DFT results

HSE06 gives BaSrCa2Re4O12 (space group #105) a magnetic moment of 0.00 μB per atom.
r2SCAN predicts that Ni11Ir (space group P-3m1) has a bulk modulus B0 of 227 GPa.
r2SCAN gives W2Si (space group I4/mcm) a magnetic moment of 0.00 μB per atom.
In the lab, B4C (R-3m) shows a bulk modulus of 241 GPa (polycrystal, 295 K, ultrasonic pulse-echo overlap). r2SCAN predicts that tetraboron carbide (space group #8) has a bulk modulus B0 of 246 GPa.